DD-r2SCANH gives LiNb3O8 (space group P21/c) a calculated E_gap of 5.22 eV. Measurements on it find a band gap of 3.71 eV (powder, diffuse reflectance). DFT-HSE06 predicts that CsInI3 (space group R-3) (-0.75% biaxial strain in the (0001) plane) has a calculated E_gap of 0.00 eV. DFT-PBEsol predicts that MgTa4C2As (space group P-6m2) has a calculated E_gap of 0.00 eV. r2SCAN+D3(BJ) gives Cu2HgSnS2Se2 (space group P1) a calculated E_gap of 0.00 eV. DD-RSH-CAM gives C28H30O2S2 (space group P-1) (pressure: 2 GPa) a calculated E_gap of 2.21 eV. DFT-PBEsol predicts that Ni2FeCa4C5 (space group C2/m) (+3% biaxial strain parallel to (001), zero out-of-plane strain) (remark: not the ground state) has a calculated E_gap of 0.00 eV. DFT-r2SCAN gives TaBaSbO6 (space group P312) a calculated E_gap of 3.37 eV. DFT-HSE06 predicts that GaMgSbS (space group R3m) (with the lattice vectors of CdGaSbS) has a calculated E_gap of 1.51 eV. DFT-HSE06 gives rock-salt mercuric telluride (pressure: 3 GPa) a calculated E_gap of 0.00 eV. Experimentally, HgTe (phase not stated) at ambient pressure has a band gap of 0.0 eV (zero-gap material). HSE06+D3(BJ) gives Sn2TaS2Se4 (space group C2/m) (+2.25% shear, axes [010] and [100]) a calculated E_gap of 0.00 eV. HSEsol gives CdAl4As2P2S (space group Pm) (-1.5% biaxial strain in the (001) plane) a calculated E_gap of 1.94 eV. DFT-HSE06 gives Mn4BeMgSe6 (space group P3m1) a calculated E_gap of 1.86 eV. DFT-r2SCAN gives Ni3Pt4Co2Fe3 (space group P2/m) a calculated E_gap of 0.00 eV. DFT-HSE06 predicts that Ga2TaZr3 (space group P-3m1) has a calculated E_gap of 0.00 eV. PBE0 predicts that C54H58Ge2 (space group P-1) has a calculated E_gap of 1.67 eV. r2SCAN50 predicts that LaCmBr3Cl3 (space group P-6) (-3% strain applied along the [11-20] axis) has a calculated E_gap of 7.75 eV. DFT-HSE06 gives In3GaN4 (space group C2/m) a calculated E_gap of 1.19 eV. TASK predicts that CaCdPH (space group P63mc) has a calculated E_gap of 2.10 eV. DFT (LDA) gives NbV3 (space group P4/nmm) a calculated E_gap of 0.00 eV. DFT-HSE06 gives PbZnCdMgS4 (space group I-4) a calculated E_gap of 2.32 eV. DFT-r2SCAN predicts that V5Te4 (space group I4/m) (at 6 GPa) has a calculated E_gap of 0.00 eV. PBEsol+SOC predicts that Pt3Pd4Cu (space group I4/mmm) (at 15 GPa) has a calculated E_gap of 0.00 eV. DFT-HSE06 predicts that bismuth oxytelluride (space group I4/mmm) (+1.5% shear, axes [100] and [001]) has a calculated E_gap of 0.31 eV. DFT-r2SCAN gives Ni2Co3Cu (space group Amm2) a calculated E_gap of 0.00 eV.